{"formula": "La4InSbS9", "sg": "P41212, tetragonal", "case": "based on the r2SCAN crystal structure", "measured": "optical gap 2.07 eV", "xc": "r2SCANh", "calculated energy gap [eV]": 3.26}
{"formula": "CaTiSiO5", "sg": "C2/c", "xc": "BLYP", "shear modulus of a randomly oriented polycrystal [GPa]": 71.2, "isotropic Young's modulus [GPa]": 177, "Poisson's ratio (polycrystalline average)": 0.246, "C11 [GPa]": 158, "C12 [GPa]": 71.7, "C13 [GPa]": 57.1}
{"formula": "YbAs", "sg": "Fm-3m", "measured": "volume 23.12 Å³/atom (diffraction)", "xc": "DFT (PBE)", "average volume per atom [Å³/atom]": 24.5}
{"formula": "tetragonal TlS", "sg": "I4/mcm, tetragonal", "measured": "volume 25.76 Å³/atom (diffraction)", "xc": "rev-vdW-DF2", "average volume per atom [Å³/atom]": 26.3}
{"formula": "KCl", "measured": "zone-centre TO phonon 143 cm⁻¹ (300 K, absorption spectra)", "xc": "r2SCAN+D4", "zone-center transverse-optic mode frequency ω_TO [cm⁻¹]": 149}
{"formula": "CsBi4Te6", "sg": "C2/m, monoclinic", "measured": "volume 36.49 Å³/atom (293 K, diffraction)", "xc": "vdW-DF3-opt2", "average volume per atom [Å³/atom]": 37.0}
{"formula": "KNb3O8", "sg": "Cmcm, orthorhombic", "xc": "HSEsol", "remark": "the highest of several in any direction", "long-wavelength LO phonon frequency ω_LO [cm⁻¹]": 1041}
{"formula": "rocksalt RbF", "measured": "zone-centre TO phonon 156 cm⁻¹ (infrared reflectivity oscillator fit)", "xc": "HSEsol", "zone-center transverse-optic mode frequency ω_TO [cm⁻¹]": 152}
{"formula": "RbSn2Br5", "sg": "I4/mcm, tetragonal", "measured": "a = 8.433, c = 14.735 Å (tetragonal, (NH4)Pb2Br5 type, 295 K, neutron powder diffraction)", "xc": "DFT (PBE)", "lattice parameter a [Å]": 8.548, "cell length c [Å]": 15.481}
{"formula": "PbFeO(BO3)", "sg": "Pnma, orthorhombic", "measured": "volume 12.39 Å³/atom (293 K, diffraction)", "xc": "rev-vdW-DF2", "average volume per atom [Å³/atom]": 12.3}
{"formula": "HgTe", "sg": "F-43m", "measured": "zone-centre TO phonon 14.6 meV (zincblende, 4 K)", "xc": "vdW-DF-cx", "zone-center transverse-optic mode frequency ω_TO [cm⁻¹]": 107}
{"formula": "BaFeF4", "sg": "Cmc21, orthorhombic", "xc": "r2SCAN+D4", "calculated energy gap [eV]": 1.40}